DFT results

At the GGA-PBE level, α-Ge3N4 (remark: doubtful: it includes the strain energy of another functional's geometry) shows a formation energy of 0.00 eV/atom. In the lab, Ge3N4 (phase not stated) shows a formation enthalpy of -68.2 kJ/mol (298 K).
According to PBE+D3(BJ), InAlS3 (space group Cc) (remark: doubtful: it includes the strain energy of another functional's geometry) has a formation energy of -0.86 eV/atom.
At the GGA-PBEsol level, Ti2CN (space group P4/mmm) shows a formation energy of -1.47 eV/atom.
At the PET-OMat-S (machine-learned potential) level, Pd2Ni5 (space group No. 12) shows a formation energy of 0.03 eV/atom.
According to r²SCAN, CsI3 (space group Pnma) has a formation energy of -1.14 eV/atom. Experiment gives it a formation enthalpy of -361.9 kJ/mol (298.15 K, National Bureau of Standards evaluation of measurements).
According to rev-vdW-DF2, ordered Mo0.75W0.25S3 (space group No. 75) has a formation energy of -0.45 eV/atom.
At the r²SCAN level, wurtzite AlSb shows a formation energy of -0.25 eV/atom. Experiment gives AlSb (F-43m) a formation enthalpy of -50.4 kJ/mol.
According to GGA-PBE, ordered Sn0.0625Ge0.0625Si0.875 (space group No. 8) (remark: doubtful: it includes the strain energy of another functional's geometry) has a formation energy of 0.05 eV/atom.
According to LDA, a two-dimensional structure of ZrSnS2Se2 (space group No. 10) (1 layer thick) (remark: doubtful: it includes the strain energy of another functional's geometry) has a formation energy of -0.91 eV/atom.
According to GGA-PBE, Li2GeSeS2 (space group No. 9) has a formation energy of -0.86 eV/atom.
At the r²SCAN level, La3YN4 (space group No. 221) (remark: doubtful: it includes the strain energy of another functional's geometry) shows a formation energy of -1.57 eV/atom.
According to revPBE, Mg3Zn3TeSe5 (space group No. 157) (remark: doubtful: it includes the strain energy of another functional's geometry) has a formation energy of -0.90 eV/atom.